tetragonal ZnLiCsF4 in P4/mmm, no. 123 / GGA-PBE / volume 17.2 Å³ per atom
rhombohedral ordered Hg0.5Zn0.5S0.5Se0.5 in R3m, no. 160, +1% biaxial strain parallel to (0001) / Stillinger-Weber (force field) / volume 24.0 Å³ per atom
rhombohedral Ni3La in R-3m, no. 166, +1% biaxial strain parallel to (0001) / GGA-PBEsol / volume 14.8 Å³ per atom [lab value: unstrained Ni3La (R-3m): volume = 15.56 Å³/atom (diffraction)]
cubic HfO2, pressurized to 3 GPa / PBE+SOC / volume 10.8 Å³ per atom [lab value: HfO2 (Fm-3m) at ambient pressure: volume = 11.15 Å³/atom (diffraction)]
gamma-CuBr in F-43m, +2% biaxial strain in the (001) plane / r²SCAN / volume 23.1 Å³ per atom [lab value: unstrained CuBr (F-43m): volume = 23.09 Å³/atom (diffraction)]
CsCl-type CaTl in Pm-3m / revPBE / volume 31.4 Å³ per atom [lab value: volume = 28.47 Å³/atom (diffraction)]
AlSb in F-43m / GGA-PBE / volume 30.3 Å³ per atom [lab value: volume = 28.86 Å³/atom (diffraction)]
tetragonal Al2Nb in I4/mmm, no. 139, pressurized to 3 GPa / GGA-PBE / volume 16.1 Å³ per atom
rhombohedral Mn3MgLi2O8 in R-3m, no. 166 / GGA-PBEsol / volume 9.7 Å³ per atom
rhombohedral ordered Sc0.6Ga0.2Al0.2N in R3m, no. 160 / GGA-PBE / volume 10.5 Å³ per atom
monoclinic ordered Ta0.5Nb0.5Mo2P3 in Cm, no. 8, -1.5% biaxial strain parallel to (100) / GGA-PBEsol / volume 14.3 Å³ per atom
HfSSe in P21/m / LDA / volume 21.8 Å³ per atom